Simulation summary

* α-zirconium nitride iodide (Pmmn): r2SCANh computed direct band gap 2.27 eV, mass density 5.11 g/cm³, formation energy with respect to competing phases -145 meV atom⁻¹ [experiment: density 5.31 g/cm³ (FeOCl type, X-ray density, X-ray powder diffraction)]
* PbO (lead(II) oxide) (P4/nmm): hybrid DFT (HSE06) computed direct band gap 3.15 eV [experiment: smallest direct gap 2.84 eV (300 K, optical absorption)]
* BaCu<sub>2</sub>S<sub>2</sub> (I4/mmm): hybrid DFT (HSE06) computed direct band gap 1.44 eV [experiment: BaCu2S2 (α, Pnma): band gap 2.3 eV]
* KPt<sub>2</sub>Te<sub>3</sub> (R-3m): hybrid DFT (HSE06) computed direct band gap 0.95 eV
* Ra<sub>2</sub>SrTe<sub>6</sub> (I422): hybrid DFT (HSE06) computed direct band gap 1.89 eV
* Bi4MnS7 (C2/m): DFT (PBE) computed direct band gap 0.65 eV
* Ho<sub>2</sub>LuAlS<sub>6</sub> (R3): hybrid DFT (HSE06) (remark: 4f levels left out) computed direct band gap 3.35 eV
* K<sub>3</sub>Mn<sub>2</sub>O<sub>8</sub> (R-3m): hybrid DFT (HSE06) computed direct band gap 0.33 eV